formula & symmetry & system & method & remark & result & measured \\
\hline
MnZn$_{2}$PN$_{4}$ & Amm2, No. 38 & - & PBEsol & - & shear modulus (VRH average) 87.23 GPa; E$_{VRH}$ 227.2 GPa; maximum spin magnetic moment on a single atom 3.189 Bohr magnetons; VRH Poisson's ratio 0.302; longitudinal wave speed c$_{L}$ in a polycrystal 7.563 km s⁻¹; aggregate shear-wave velocity V$_{S}$ 4.028 km s⁻¹ & - \\
PbZrO3 & R-3c & +4.5% shear strain between [1-100] and [0001] & TASK & doubtful & hole eff. mass (directional harmonic avg.) 0.866 m_e & - \\
Sc$_{2}$Se$_{3}$ & Fddd, No. 70 & under biaxial strain of -1% in the (001) plane & HSE06 & - & unit-cell parameter a 7.650 angstrom; lattice constant b 10.77 angstrom; unit-cell parameter c 23.18 angstrom; D$_{calc}$ 4.548 g/cm³; average nearest-neighbor distance ⟨d$_{NN}$⟩ 2.680 angstrom; minimum first-shell distance around Se 2.676 angstrom & Sc2Se3 (Fddd): a = 7.668, b = 10.846 Å (diffraction cell quoted from ICSD 651804, on the paper's own axes); unstrained Sc2Se3 (Sc2S3 type, orthorhombic, Fddd): density = 4.55 g/cm³ (298 K) \\
CB$_{4}$Cl$_{6}$O & R3m, No. 160 & applied [11$\bar{2}$0]–[0001] shear of +4.5% & HSE06+D3 & - & average nearest-neighbor distance ⟨d$_{NN}$⟩ 1.613 angstrom; minimum first-shell distance around C 1.132 angstrom; longest C–X distance (X = first-shell neighbor) 1.132 angstrom & - \\
Sn$_{3}$TaS$_{8}$ & P$\bar{3}$m1, No. 164 & - & HSE03 & - & density of states within about 0.4 eV of the Fermi energy 0.142 states/eV per atom & - \\
Ga$_{2}$In & I4/mmm, No. 139 & +1% [100] uniaxial strain & PBEsol & - & average volume per atom 20.5 Å³/atom & - \\
Mg2HgZnSeTe3 & Pmm2 & - & PET-OMat-S (machine-learned potential) & - & frequency of the lowest Γ-point optical mode (negative values denote imaginary frequencies) 21.77 cm⁻¹ & - \\
Cd3MgS2Te2 & Pmm2 & +1.6% biaxial strain in the (100) plane & MS2 & doubtful & hole eff. mass (directional harmonic avg.) 0.343 m_e & - \\
Zn$_{2}$BaO$_{3}$ & Immm, No. 71 & - & PBEsol & - & aggregate shear-wave velocity V$_{S}$ 2.850 km s⁻¹; Debye characteristic temperature from elastic data 402.4 K & - \\
TiHfP & P$\bar{6}$2m, No. 189 & +1% [11$\bar{2}$0] uniaxial strain & LAK & - & density of states within about 0.2 eV of the Fermi energy 0.836 states/eV per atom; E$_{strained}$ − E$_{unstrained}$ 1.308 meV atom⁻¹; uniaxial stress σ (positive in tension) 2.289 GPa & - \\
PbAu$_{2}$Ag & Cmc2$_{1}$, No. 36 & under biaxial strain of -2.25% in the (100) plane & PBEsol & doubtful & density of states within about 0.2 eV of the Fermi energy 0.398 states/eV per atom; E$_{strained}$ − E$_{unstrained}$ 1.309 meV atom⁻¹ & - \\
IrMn$_{2}$ & C2/m, No. 12 & - & PBEsol & doubtful & average nearest-neighbor distance ⟨d$_{NN}$⟩ 2.429 angstrom; unit-cell parameter a 9.218 angstrom; unit-cell parameter c 6.032 angstrom & - \\